vdW-DF-cx run on chalcopyrite CuGaSe2 in I-42d finished: a-axis lattice constant = 5.604 angstrom, unit-cell edge length c = 11.123 angstrom; vs experiment: a = 5.618 Å
r2SCANh run on alpha-KNO3 in Pnma, no. 62 finished: calculated bandgap = 4.6 eV